Calculated properties

According to r²SCAN, at 300 K with vibrations, forsterite (Mg2SiO4) [Pnma, No. 62] has a vibrationally corrected r²SCAN volume at 300 K of 10.47 Å³/atom. Measurements on it find a volume of 10.37 Å³/atom (diffraction).
At the r²SCAN, at 300 K with vibrations level, Ca1 Dy1 Sc1 Se4 [P2/m, No. 10] shows a vibrationally corrected r²SCAN volume at 300 K of 27.59 Å³/atom.
At the r²SCAN+rVV10, at 300 K with vibrations level, Dy3SnSe2 [Immm] shows a vibrationally corrected r²SCAN volume at 300 K of 25.76 Å³/atom.
At the r²SCAN, at 300 K with vibrations level, Sc3SeS2 [P-3m1] shows a vibrationally corrected r²SCAN volume at 300 K of 18.80 Å³/atom.
According to r²SCAN, at 300 K with vibrations, inverse perovskite Sc3AlC has a vibrationally corrected r²SCAN volume at 300 K of 18.43 Å³/atom.
At the r²SCAN, at 300 K with vibrations level, Al1 C1 O1 Sc1 [P6_3mc, No. 186] shows a vibrationally corrected r²SCAN volume at 300 K of 11.72 Å³/atom. As measured, Al1 C1 O1 Sc1 (R-3m) has a volume of 11.55 Å³/atom (293 K, diffraction).
At the r²SCAN, at 300 K with vibrations level, Ge1 Rh1 [Pnma, No. 62] shows a vibrationally corrected r²SCAN volume at 300 K of 15.28 Å³/atom. In the lab, Ge1 Rh1 (Pnma) shows a volume of 15.01 Å³/atom (diffraction).
According to r²SCAN, at 300 K with vibrations, Ni2SbTe [P-6m2] has a vibrationally corrected r²SCAN volume at 300 K of 17.96 Å³/atom.
At the r²SCAN, at 300 K with vibrations level, cubic Laves phase ScNi2 shows a vibrationally corrected r²SCAN volume at 300 K of 13.54 Å³/atom. Experimentally, it has a volume of 13.84 Å³/atom (diffraction).
At the r²SCAN, at 300 K with vibrations level, zinc-blende GaAs shows a vibrationally corrected r²SCAN volume at 300 K of 22.91 Å³/atom. Experimentally, GaAs (F-43m) has a volume of 22.59 Å³/atom (diffraction).
According to r²SCAN, at 300 K with vibrations, Sc4Ir2Pd [I4/mmm] has a vibrationally corrected r²SCAN volume at 300 K of 18.70 Å³/atom.
According to r²SCAN, at 300 K with vibrations, As1 P1 Sn1 Zn1 [I2_12_12_1, No. 24] has a vibrationally corrected r²SCAN volume at 300 K of 24.07 Å³/atom.
At the r²SCAN, at 300 K with vibrations level, Ca1 Pd2 Sc1 [Fm-3m, No. 225] shows a vibrationally corrected r²SCAN volume at 300 K of 19.68 Å³/atom.
At the r²SCAN, at 300 K with vibrations level, F6 Mg1 Si1 [R-3, No. 148] shows a vibrationally corrected r²SCAN volume at 300 K of 11.56 Å³/atom.
According to r²SCAN, at 300 K with vibrations, stannite Cu2HgSiTe4 [I-42m] has a vibrationally corrected r²SCAN volume at 300 K of 28.30 Å³/atom.
According to r²SCAN, at 300 K with vibrations, antiperovskite Y3SnC has a vibrationally corrected r²SCAN volume at 300 K of 23.56 Å³/atom.
At the r²SCAN, at 300 K with vibrations level, orthorhombic antiperovskite Ba3SiO shows a vibrationally corrected r²SCAN volume at 300 K of 31.35 Å³/atom.
At the r²SCAN, at 300 K with vibrations level, CoSn-type NiIn shows a vibrationally corrected r²SCAN volume at 300 K of 17.22 Å³/atom.